Al2Si2O7 (C2/c) / r2SCAN / ε_s: 6.4
La2MgTiO6 (P21/c) / HSE06 / ε_s: 30.5; vs expt.: static permittivity = 27 (ceramic, microwave frequency, sol-gel)
scheelite WSrO4 / r²SCAN+U / ε_s: 8.7; vs expt.: static permittivity = 8.1 (scheelite, ceramic, microwave frequency)
Ca2V2O7 (C2/m) / HSE06 / ε_s: 9.1
Mg2SrO3 (#71) / r2SCAN / ε_s: 14.1
Al4CaO7 (#15) / r2SCAN / ε_s: 8.7; vs expt.: static permittivity = 8.45 (powder, microwave dielectric measurement)
Ca3Sn2O7 (Cmc21) / r2SCAN / ε_s: 13.5
Al6Sr2O11 (#58) / r2SCAN / ε_s: 10.7
TlV2SbO8 (Pnma) / HSE06 / ε_s: 11.7
FeBe15O16 (#8) / r²SCAN, with HSE06's ε∞ / ε_s: 7.8
triclinic W2La2O9 / r2SCAN / ε_s: 24.4
AgAuCl4 (C2/c) / r²SCAN+D4 / ε_s: 6.4